{"compound": "InGaSe2", "space_group": "P-3m1", "method": "PBE+D3(BJ)", "lowest optical phonon at the zone centre (negative if imaginary) [cm⁻¹]": 12.13}
{"compound": "C(1 1 1) surface", "space_group": "Fd-3m", "system": "d_slab = 16.4 Å, hydrogen termination", "method": "DFT (PBE)", "surface energy relative to the bulk and H2 molecules [J/m²]": -1.051}
{"compound": "HfTiBN", "space_group": "R3m", "method": "DFT-LDA", "density of states within about 0.4 eV of the Fermi level [states/eV per atom]": 0.259}
{"compound": "CuPt-type In0.5Al0.5P(11-20) surface", "system": "slab thickness = 6.0 Å", "method": "HSE06@PBE", "computed smallest direct gap [eV]": 1.252, "measured": "In0.5Al0.5P (alloy, F-43m): smallest direct gap 2.61 eV (film, 6e+17 carriers per cm³, p-type cladding layer in laser structure, photoreflectance)"}
{"compound": "Ag3Au3In2", "space_group": "Pmm2", "method": "DFT (PBEsol)", "remark": "doubtful", "lattice constant b [Å]": 9.251, "lattice constant c [Å]": 5.188}
{"compound": "CsCl-type LiAg(1 1 0) surface", "system": "slab thickness = 13.5 Å", "method": "rSCAN", "remark": "doubtful: it includes the strain energy of another functional's geometry", "surface energy [J/m2]": 0.64}
{"compound": "In2Ga4As5N", "space_group": "Cm", "method": "PBE+D3", "formation energy [eV/atom]": -0.19}
{"compound": "CsCl-type TiRu", "system": "neutral V_{Ru}, 32-atom supercell, Ru-rich conditions", "method": "PET-MAD-S 1.6 (machine-learned potential)", "formation energy [eV]": 2.62}
{"compound": "ordered PtSSe0.5Te0.5", "space_group": "P3m1", "method": "PBE+D3(BJ)", "lattice constant a [Å]": 3.757, "lattice constant c [Å]": 9.518, "density [g/cm³]": 9.433, "mean distance to the nearest neighbour [Å]": 2.497, "mean spacing of the layers [Å]": 9.518}
{"compound": "VOBr", "space_group": "Pmmn", "system": "freestanding sheet, 2 monolayers", "method": "r²SCAN+rVV10", "magnetic moment [μB/atom]": 0.67}
{"compound": "Ag4ClI3", "space_group": "P3m1", "method": "GFN1-xTB (tight binding)", "computed widest gap near the Fermi level [eV]": 1.999, "computed gap between filled and empty levels [eV]": 1.999}
{"compound": "ordered BiSI0.75Cl0.25", "space_group": "Pm", "method": "PBE+D3(BJ)", "electron effective mass [m_e]": 0.37}
{"compound": "FeCoB(0 1 0) surface", "space_group": "Pbcm", "system": "slab thickness = 10.1 Å", "method": "DFT (PBE)", "work function [eV]": 3.87}
{"compound": "HfSi", "system": "(001)-oriented slab, ca. 8 Å thick", "method": "DFT (PBEsol)", "density of states within about 0.2 eV of the Fermi level [states/eV per atom]": 0.766}
{"compound": "TiNbO4", "space_group": "P-42_1m", "method": "DFT-LDA", "formation energy [eV/atom]": -3.18}
{"compound": "HfSiC2(11-20) surface", "space_group": "P6_3mc", "system": "slab thickness = 6.6 Å", "method": "DFT (PBE)", "mean distance to the nearest neighbour [Å]": 1.916, "distance between the film's outermost nuclei [Å]": 5.202, "shortest distance between two atoms [Å]": 1.789}
{"compound": "CdHgBr4", "space_group": "P-4m2", "system": "Se substituting for Br (next to 2 Hg), under +0.75% of biaxial strain in the (001) plane, 1 in 16", "method": "PBE+D3(BJ)", "computed widest gap near the Fermi level [eV]": 1.065, "computed gap between filled and empty levels [eV]": 0.238}
{"compound": "AlVSe2Te2", "space_group": "Pm", "system": "sheet, 2 layers", "method": "vdW-DF-C09", "magnetic moment [μB/atom]": 0.14}
{"compound": "AlBN2(11-20) surface", "space_group": "P3m1", "system": "slab thickness = 4.3 Å", "method": "PBE0@PBE", "computed smallest direct gap [eV]": 3.951}
{"compound": "Sr2ZnN2", "space_group": "I4/mmm", "method": "optB88-vdW", "remark": "doubtful", "hole mass (harmonic mean over directions) [m_e]": 0.779}
{"compound": "monoclinic GaAlO3(0 0 1) surface", "system": "slab thickness = 5.5 Å", "method": "DFT-LDA", "computed smallest direct gap [eV]": 2.397, "measured": "GaAlO3 (alloy, R-3c): band gap 6.45 eV (film, XPS energy-loss onset)"}
{"compound": "Ba2Ca5(1 0 0) surface", "space_group": "C2/m", "system": "slab thickness = 19.7 Å", "method": "DFT (PBEsol)", "surface energy [J/m2]": 0.47}
{"compound": "Pb4CdTe5", "space_group": "I4/m", "system": "Sb_{Te} (next to 2 Cd and 4 Pb), sublattice concentration 1/20", "method": "r2SCAN meta-GGA", "computed widest gap near the Fermi level [eV]": 0.229, "computed gap between filled and empty levels [eV]": 0.000}
{"compound": "AlB2-type NbB2", "system": "neutral V_{B}, supercell of 24 atoms", "method": "DFT (PBEsol)", "mean outward shift of the defect site's first shell of neighbours [Å]": -0.008, "largest shift of a host atom [Å]": 0.020}